Simulation summary

DD-RSH-CAM predicts that a Sc-for-Te substitution (3-fold site) in tetragonal Ga2Te5 (digallium pentatelluride) (space group #87) (on 1 of 20 sublattice sites) has a calculated largest gap near EF of 0.544 eV, a calculated gap between the highest occupied and lowest unoccupied levels of 0.544 eV, a net spin magnetisation per cell of 1 μB and a largest local magnetic moment (spin contribution) of 0.293 μB. When Ga2Te5 (I4/m) is measured, the smallest direct gap is 1.36 eV (film, optical absorption corrected for scattering).
HSE06 gives neutral Y on the Zn site in cubic YIrZn4 (space group #216) (simulation box of 24 atoms) a calculated largest gap near EF of 0.775 eV and a calculated gap between the highest occupied and lowest unoccupied levels of 0.000 eV.